Compound; Symmetry; Case; lab value; Functional; Remark; Result
hexagonal NbVN2; P-6m2, no. 187; -; -; DFT (LDA); -; "density of electronic states g(E) within roughly 0.2 eV on either side of the Fermi level 0.315 states/eV per atom; average Fermi velocity 3.243 10⁵ m/s"
hexagonal close-packed Ag; -; +0.5% (0001) biaxial strain; -; DFT-PBEsol; without LO-TO splitting; ω_max(Γ) 179 1/cm
scheelite-type BaWO4; I41/a, no. 88; -; density 6.4 g/cm³ (tetragonal), a = 5.604, c = 12.708 Å (X-ray powder diffraction); DFT-PBEsol; -; "crystallographic density D_x 6.481 g/cm^3; avg. NN distance r_NN 1.948 angstrom; unit-cell parameter a 5.614 angstrom; c-axis length 12.53 angstrom; mean W–neighbor distance (4 nearest neighbors) 1.796 angstrom"
orthorhombic Sc2AlN3; Immm, no. 71; -; -; rev-vdW-DF2; -; calculated energy band gap 0.48 eV
rhombohedral MgCaO2; R-3m, no. 166; -; -; HSE06@PBE; -; calculated E_g^dir 6.197 eV
tetragonal Ti2TaWN2; P4mm, no. 99; -; -; r²SCAN+SOC; -; E_form -0.60 eV atom⁻¹
tetragonal Y2ScInN4; P4mm, no. 99; -; -; PET-OMAD-S (machine-learned potential); -; "Voigt–Reuss–Hill shear modulus 108.7 GPa; Young's modulus E in the Hill approximation 268.6 GPa; elastic stiffness constant C11 315.3 GPa; elastic stiffness constant C12 75.45 GPa; elastic stiffness constant C13 109.2 GPa; elastic stiffness constant C33 305.2 GPa"
hexagonal TiMoN2; P-6m2, no. 187; -; -; DFT-PBEsol; without LO-TO splitting; ω_max(Γ) 605 1/cm
cubic LiCu2Si; Fm-3m, no. 225; -; -; DFT-PBEsol; -; "density of electronic states g(E) within roughly 0.2 eV on either side of the Fermi level 0.222 states/eV per atom; average Fermi velocity 10.71 10⁵ m/s; Voigt–Reuss–Hill shear modulus 61.85 GPa; Young's modulus E in the Hill approximation 157.9 GPa; elastic stiffness constant C11 154.2 GPa; elastic stiffness constant C12 99.84 GPa"
rhombohedral NaInO2; R-3m, no. 166; -; -; DFT-PBEsol; doubtful: the cell is unstable against strain in DFT; "elastic stiffness constant C11 156.9 GPa; elastic stiffness constant C12 58.48 GPa; elastic stiffness constant C13 41.92 GPa; elastic stiffness constant C33 252.9 GPa; elastic stiffness constant C44 -27.27 GPa"
trigonal InBSbP; P3m1, no. 156; -; -; DFT (r2SCAN); -; E_form -0.05 eV atom⁻¹
cubic AuIn2; Fm-3m, no. 225; uniaxially strained by +2% along [110], zero transverse strain; -; DFT-PBEsol; -; "dimensionless electron–phonon coupling λ_el-ph 0.411; mean free path of electrons at 300 K 14.73 nm"
Al2NP; Pmc21; -; -; PET-OMat-S (machine-learned potential); -; E_form -0.86 eV atom⁻¹
hexagonal TaVC2; P-6m2, no. 187; with the lattice vectors of TaNbC2; -; DFT (r2SCAN); doubtful; "free-carrier plasma energy averaged over all directions 3.449 eV; intraband plasma frequency ω_p (E ∥ ab) 3.585 eV; c-axis unscreened plasma energy 3.159 eV; orientation-averaged ρλ product 16.95 10⁻¹⁶ Ω m²; in-plane ρ_0 × λ (⊥ c) 16.31 10⁻¹⁶ Ω m²; ρ_0λ along c 18.39 10⁻¹⁶ Ω m²"
w-BN; P63mc; +1.5% shear strain between [11-20] and [0001]; unstrained BN (hexagonal, P63/mmc): highest zone-centre phonon 1370 cm⁻¹ (Lorentz oscillator parameters from literature infrared data); DFT-PBEsol; without LO-TO splitting; ω_max(Γ) 1117 1/cm
Ba2AsCl; R-3m; -; -; PET-OMAD-S (machine-learned potential); -; "elastic stiffness constant C44 18.17 GPa; Hill-averaged Poisson ratio 0.253; isotropic aggregate V_P 3.242 km s⁻¹; speed of sound (shear waves, polycrystal) 1.863 km s⁻¹; Debye temperature from elastic constants 187.6 K"
tetragonal RbO2; I4/mmm, no. 139; -; -; DFT-PBEsol; -; "density of electronic states g(E) within roughly 0.2 eV on either side of the Fermi level 1.840 states/eV per atom; average Fermi velocity 1.084 10⁵ m/s; Voigt–Reuss–Hill shear modulus 7.50 GPa; Young's modulus E in the Hill approximation 20.51 GPa; elastic stiffness constant C11 37.83 GPa; elastic stiffness constant C12 28.64 GPa"
AlIn2P2As; I-4m2; -; -; PBE+D3(BJ); -; calculated energy band gap 1.06 eV
hexagonal TaVN2; P-6m2, no. 187; -; -; DFT-PBEsol; -; "elastic stiffness constant C33 888.9 GPa; elastic stiffness constant C44 253.1 GPa; Hill-averaged Poisson ratio 0.207; isotropic aggregate V_P 7.834 km s⁻¹; speed of sound (shear waves, polycrystal) 4.762 km s⁻¹; Debye temperature from elastic constants 737.7 K"
AlB2-type NbB2; P6/mmm, no. 191; -1% [0001] uniaxial strain; -; DFT-PBEsol; -; average volume per atom 9.1 Å³ per atom
rhombohedral RhAl; R-3m, no. 166; -; -; DFT-PBEsol; -; "Voigt–Reuss–Hill shear modulus 110.5 GPa; Young's modulus E in the Hill approximation 282.7 GPa; elastic stiffness constant C11 366.5 GPa; elastic stiffness constant C12 142.7 GPa; elastic stiffness constant C13 132.0 GPa; elastic stiffness constant C33 374.1 GPa"
rock-salt SrS; Fm-3m; at 2 GPa; SrS (NaCl type, Fm-3m) at ambient pressure: smallest direct gap 4.83 eV (single crystal, 2 K, direct gap at X point); HSE06@PBE; -; calculated E_g^dir 3.919 eV
B2 WMo; Pm-3m; -; -; PET-OMAD-S (machine-learned potential); -; "Voigt–Reuss–Hill shear modulus 107.7 GPa; Young's modulus E in the Hill approximation 286.2 GPa; elastic stiffness constant C11 440.8 GPa; elastic stiffness constant C12 198.1 GPa; elastic stiffness constant C44 99.39 GPa; Hill-averaged Poisson ratio 0.329"
ceria (CeO2); Fm-3m, no. 225; -; -; LAK; -; m_h* (harmonic average over directions) 1.494 m_0